{"compound": "SrScAgSeTe2", "space_group": "Cmcm", "system": "neutral O interstitial, 36-atom cell", "method": "HISS", "computed largest energy gap near the Fermi level [eV]": 1.984, "computed HOMO-LUMO gap [eV]": 1.984}
{"compound": "Cd₂MgSeTe₂", "space_group": "Cm", "method": "hybrid DFT (HSE06)", "computed largest energy gap near the Fermi level [eV]": 1.849, "computed HOMO-LUMO gap [eV]": 1.849}
{"compound": "Ag₂AlBO₄", "space_group": "I-4", "method": "hybrid DFT (HSE06)", "computed largest energy gap near the Fermi level [eV]": 2.469, "computed HOMO-LUMO gap [eV]": 2.469}
{"compound": "niobium pentoxide (Nb₂O₅)", "space_group": "P-1", "system": "Al at the Nb position (Al_Nb), 1 in 8", "method": "DFT (PBEsol)", "remark": "doubtful: it relaxed to a cell whose proportions differ from the given one's by over 8%", "computed largest energy gap near the Fermi level [eV]": 1.856, "computed HOMO-LUMO gap [eV]": 0.079, "observed": "undoped Nb2O5 (phase not stated): band gap 3.4 eV (approximate)"}
{"compound": "Ag2SnSiTe4", "space_group": "Fmm2", "method": "hybrid DFT (HSE06)", "computed largest energy gap near the Fermi level [eV]": 0.679, "computed HOMO-LUMO gap [eV]": 0.679}
{"compound": "barium zirconate (BaZrO₃)", "space_group": "I4/mcm", "system": "Hf at the Zr position (Hf_Zr), 1 in 8", "method": "hybrid DFT (HSE06)", "computed largest energy gap near the Fermi level [eV]": 4.746, "computed HOMO-LUMO gap [eV]": 4.746, "observed": "undoped BaZrO3 (perovskite, Pm-3m): band gap 5.0 eV (powder, optical spectroscopy)"}
{"compound": "ZnTe", "space_group": "P6422", "system": "Hg substituting for Zn, 16.7% Hg", "method": "hybrid DFT (HSE06)", "computed largest energy gap near the Fermi level [eV]": 1.248, "computed HOMO-LUMO gap [eV]": 1.248, "observed": "undoped ZnTe (cubic, F-43m): band gap 2.26 eV (300 K)"}
{"compound": "Ge₆Se₈Sn", "system": "I at the Se position (I_Se) (site 4 of 4) in a sheet, 1 in 16", "method": "DFT (PBEsol)", "computed largest energy gap near the Fermi level [eV]": 0.471, "computed HOMO-LUMO gap [eV]": 0.000}
{"compound": "AlGa₂N₂P", "space_group": "Imm2", "system": "neutral Al vacancy (V_Al), 30-atom cell", "method": "hybrid DFT (HSE06)", "computed largest energy gap near the Fermi level [eV]": 1.139, "computed HOMO-LUMO gap [eV]": 1.139, "total spin moment m_s of the cell [Bohr magnetons]": 1, "maximum local spin moment [Bohr magnetons]": 0.292}
{"compound": "Sr3AsClBr2", "space_group": "P4/mmm", "system": "S substituting for Br, 1 in 8", "method": "hybrid DFT (HSE06)", "computed largest energy gap near the Fermi level [eV]": 2.400, "computed HOMO-LUMO gap [eV]": 0.000}
{"compound": "GaIn₂N₃", "space_group": "Cc", "system": "Pb at the Ga position (Pb_Ga), 1 in 6", "method": "hybrid DFT (HSE06)", "computed largest energy gap near the Fermi level [eV]": 0.830, "computed HOMO-LUMO gap [eV]": 0.000}
{"compound": "Ga5Al3P6As2", "space_group": "Cm", "system": "Si substituting for P (site 4 of 6), 1 in 12", "method": "hybrid DFT (HSE06)", "computed largest energy gap near the Fermi level [eV]": 1.684, "computed HOMO-LUMO gap [eV]": 0.000}
{"compound": "Mo₂SSe₃", "space_group": "Pmm2", "system": "Cr at the Mo position (Cr_Mo) (site 3 of 4), 1 in 8", "method": "hybrid DFT (HSE06)", "computed largest energy gap near the Fermi level [eV]": 0.865, "computed HOMO-LUMO gap [eV]": 0.865}
{"compound": "YAlO3", "space_group": "Pnma", "system": "La substituting for Y, 1 in 8", "method": "optB88-vdW", "computed largest energy gap near the Fermi level [eV]": 5.436, "computed HOMO-LUMO gap [eV]": 5.436}
{"compound": "minium (red lead)", "system": "Ge at the Pb position (Ge_Pb) (6-fold site), 1 in 12", "method": "DD-r2SCANH", "computed largest energy gap near the Fermi level [eV]": 2.616, "computed HOMO-LUMO gap [eV]": 2.616, "observed": "undoped Pb3O4 (P42/mbc): band gap 2.1 eV (powder, optical)"}
{"compound": "chalcopyrite magnesium germanium arsenide", "system": "P at the Ge position (P_Ge), 1 in 8", "method": "AK13", "computed largest energy gap near the Fermi level [eV]": 1.295, "computed HOMO-LUMO gap [eV]": 0.000}
{"compound": "GeO₄V", "space_group": "I-4", "system": "neutral vanadium vacancy (Vac_V), 30-atom cell", "method": "hybrid DFT (HSE06)", "computed largest energy gap near the Fermi level [eV]": 2.152, "computed HOMO-LUMO gap [eV]": 2.152, "total spin moment m_s of the cell [Bohr magnetons]": 0.000, "maximum local spin moment [Bohr magnetons]": 0.000}
{"compound": "Ag₂GeSSe₂", "space_group": "Cmc2₁", "method": "B3LYP", "computed largest energy gap near the Fermi level [eV]": 1.334, "computed HOMO-LUMO gap [eV]": 1.334}
{"compound": "tetragonal rutile tin dioxide", "system": "Zr at the Sn position (Zr_Sn), 1 in 16", "method": "DFT (r2SCAN)", "computed largest energy gap near the Fermi level [eV]": 2.000, "computed HOMO-LUMO gap [eV]": 2.000, "observed": "undoped SnO2 (P42/mnm): band gap 3.6 eV (bulk)"}
{"compound": "S₆SeZn₇", "space_group": "Imm2", "method": "DFT (r2SCAN)", "computed largest energy gap near the Fermi level [eV]": 2.385, "computed HOMO-LUMO gap [eV]": 2.385}
{"compound": "delafossite copper indium oxide", "space_group": "R-3m", "method": "HISS", "computed largest energy gap near the Fermi level [eV]": 2.674, "computed HOMO-LUMO gap [eV]": 2.674}
{"compound": "lithium niobite (LiNbO₂)", "system": "Mn at the Li position (Mn_Li), 12.5% Mn", "method": "r2SCANh", "computed largest energy gap near the Fermi level [eV]": 1.926, "computed HOMO-LUMO gap [eV]": 0.000, "total spin moment m_s of the cell [Bohr magnetons]": 4, "maximum local spin moment [Bohr magnetons]": 4.313}
{"compound": "digallium pentatelluride (Ga₂Te₅)", "system": "2D sheet", "method": "DFT (LDA)", "computed largest energy gap near the Fermi level [eV]": 0.816, "computed HOMO-LUMO gap [eV]": 0.816}
{"compound": "CrLiO₄Rb", "space_group": "P6₃", "system": "Hg at the Li position (Hg_Li), 1 in 6", "method": "DD-r2SCANH", "computed largest energy gap near the Fermi level [eV]": 2.943, "computed HOMO-LUMO gap [eV]": 2.919, "total spin moment m_s of the cell [Bohr magnetons]": 1, "maximum local spin moment [Bohr magnetons]": 0.207}
{"compound": "antifluorite rubidium oxide", "system": "neutral interstitial H (Hᵢ), 24-atom cell", "method": "DFT (PBEsol)", "computed largest energy gap near the Fermi level [eV]": 1.053, "computed HOMO-LUMO gap [eV]": 0.000}
{"compound": "Rb4K2Fe2O5", "space_group": "Cm", "system": "Sr substituting for K, 1 in 4", "method": "hybrid DFT (HSE06)", "remark": "doubtful: the moment doesn't fit the electron count, so bands are partly filled on this k-mesh", "computed largest energy gap near the Fermi level [eV]": 2.376, "computed HOMO-LUMO gap [eV]": 0.000, "total spin moment m_s of the cell [Bohr magnetons]": 0.750, "maximum local spin moment [Bohr magnetons]": 3.553}
{"compound": "Cd₅S₃Se₂", "space_group": "C2", "system": "Cu at the Cd position (Cu_Cd) (site 1 of 3), 1 in 15", "method": "hybrid DFT (HSE06)", "computed largest energy gap near the Fermi level [eV]": 0.839, "computed HOMO-LUMO gap [eV]": 0.795, "total spin moment m_s of the cell [Bohr magnetons]": 1, "maximum local spin moment [Bohr magnetons]": 0.472}
{"compound": "AgGaSe₄Zn₂", "space_group": "Pm", "system": "P at the Se position (P_Se) (next to 1 Ga and 3 Zn), 1 in 16", "method": "hybrid DFT (HSE06)", "computed largest energy gap near the Fermi level [eV]": 0.746, "computed HOMO-LUMO gap [eV]": 0.000}
{"compound": "copper metasilicate (CuSiO₃)", "space_group": "Pmma", "system": "Li at the Si position (Li_Si), 25% Li", "method": "HLE16", "remark": "not the ground state", "computed largest energy gap near the Fermi level [eV]": 4.121, "computed HOMO-LUMO gap [eV]": 0.000, "observed": "undoped CuSiO3 (dehydrated dioptase, R-3): band gap 3.52 eV (powder, 300 K, UV-VIS reflectance)"}
{"compound": "Se₂Te₄W₃", "space_group": "P3m1", "system": "As at the Se position (As_Se) (site 2 of 2), 1 in 8", "method": "DD-RSH-CAM", "remark": "doubtful", "computed largest energy gap near the Fermi level [eV]": 0.295, "total spin moment m_s of the cell [Bohr magnetons]": 0.000, "maximum local spin moment [Bohr magnetons]": 0.001}
{"compound": "Ba₄SeTe₃", "space_group": "Pmmm", "system": "neutral Ba vacancy (V_Ba) (site 1 of 3), 32-atom cell", "method": "hybrid DFT (HSE06)", "computed largest energy gap near the Fermi level [eV]": 2.072, "maximum local spin moment [Bohr magnetons]": 0.267}
{"compound": "Al₄BGa₃N₈", "space_group": "Cm", "method": "HSE12", "computed largest energy gap near the Fermi level [eV]": 4.763, "computed HOMO-LUMO gap [eV]": 4.763}